Calculated properties

r2SCAN meta-GGA predicts that the (010) surface of HfZr2N in Cmc21 (remark: on (010), with the saddle 0.98 eV below the gas) has an activation barrier E_a for dissociative adsorption of H₂O(g) calculated with the r2SCAN functional of 0.00 eV.

r2SCAN meta-GGA predicts that orthorhombic SrKP in Pnma has a mass density of 2.74 g cm⁻³, an energy relative to the most stable decomposition products of -58 meV atom⁻¹ and an E_coh per atom of 2.94 eV/atom.

r2SCAN meta-GGA predicts that a (121)-oriented orthorhombic gadolinium chromite surface has a surface energy σ of 1.64 J m⁻².

HSE06 hybrid DFT gives SrMgP2O7 in P21/c a calculated E_gap of 7.36 eV.

r2SCAN meta-GGA predicts that the (11-1) surface of Y6Bi17VO36 in P1 (remark: perhaps lowered by a distortion) has a surface energy σ of 0.50 J m⁻².

r2SCAN meta-GGA gives Ba(AsF6)(BF4) in Pnma a mean atomic volume of 15.3 A^3/atom.

r2SCAN meta-GGA predicts that orthorhombic CuPt₂La₃ in Pnma (remark: the magnetic order is undecided) has a max. atomic moment of 0.03 μ_B, a magnetisation μ_0M of 0.02 T and an absolute spin polarisation at the Fermi level of 10 %.

r2SCAN meta-GGA predicts that orthorhombic AlGa₂Rh₅ in Pbam has a mean atomic volume of 13.6 A^3/atom.

r2SCAN meta-GGA gives the (11-23) surface of Y2NiIr3 in R-3m (no spin) a work function Φ of 3.84 eV.

the study of a defect (r²SCAN, against HSE06's band edges) gives interstitial Cl in Zn2TiO4 in P4322 a defect formation enthalpy at mid-gap E_F under the growth conditions most favourable to the defect of 4.94 eV and a chlorine interstitial defect formation energy relative to the pure element, with the Fermi level at midgap of 3.74 eV.

r²SCAN+U gives monoclinic Co₇CaB₁₆O₃₂ in C2 a max. atomic moment of 2.63 μ_B, a magnetisation μ_0M of 0.08 T and an energy by which FM order is favored over the best competing order of -4 meV per magnetic atom.

r2SCAN meta-GGA gives monoclinic BiAg₂CsS₃ in P2₁/c a K_0 of 27 GPa.

r2SCAN meta-GGA predicts that tetragonal Zn₂NiTi₃ in P4/mmm has a mean atomic volume of 14.8 A^3/atom.

HSE06 hybrid DFT gives orthorhombic MgCu₂SiSe₄ in Pmn2₁ a total magnetic moment per atom of 0.00 μB/atom.

When CsReO4 (orthorhombic H0_4, Pnma) is measured, the density is 4.99 g/cm³. r²SCAN+rVV10 gives alpha-cesium perrhenate a mass density of 5.16 g cm⁻³, an energy relative to the most stable decomposition products of 16 meV atom⁻¹ and an E_coh per atom of 5.41 eV/atom.

r²SCAN+rVV10 gives Ca2ZnSi2O7 in P-421m a formation enthalpy of -3.04 eV/atom.

DD-r²SCANH with spin-orbit coupling gives rhombohedral yttrium hydride oxide in R3̄m a difference between the lowest direct and fundamental band gaps (E_dir − E_g) in DD-r2SCANH of 0.90 eV.

HSEsol gives Ca7Ag16MgTe16 in P-3m1 a formation enthalpy of -0.78 eV/atom.

HSE06 hybrid DFT gives Ba17GaCr12S36 in P1 (remark: the magnetic order is undecided) a total magnetic moment per atom of 0.08 μB/atom.

In experiments on Fe4YGe2 (Pnnm), the ordered moment is 0.63 μB (polycrystal, for Fe, 1.5 K, neutron powder diffraction). r²SCAN+rVV10 predicts that orthorhombic Fe₄YGe₂ in Pnnm has a max. atomic moment of 2.69 μ_B, a magnetisation μ_0M of 1.09 T, an absolute spin polarisation at the Fermi level of 14 % and an energy by which FM order is favored over the best competing order of 19 meV per magnetic atom.

r2SCAN meta-GGA predicts that a (111)-oriented monoclinic Bi₄O₉B₂ surface in P2₁/c has a surface energy σ of 0.58 J m⁻².

r²SCAN+D4 predicts that rhombohedral GST124 has a calculated minimum vertical gap between the valence and conduction bands of 0.43 eV.

r2SCAN meta-GGA predicts that LiMn6Ge6 in P6/mmm has a G of 82 GPa and a Young's modulus E of 202 GPa.

the study of a defect in DD-RSH-CAM (with r²SCAN's lattice and size correction) gives interstitial Be in Ag2In2SiS6 in Cc a DD-RSH-CAM donor ionization energy of 0.78 eV and a DD-RSH-CAM energy separation between the deepest defect level and the nearer of the VBM and CBM of 0.78 eV.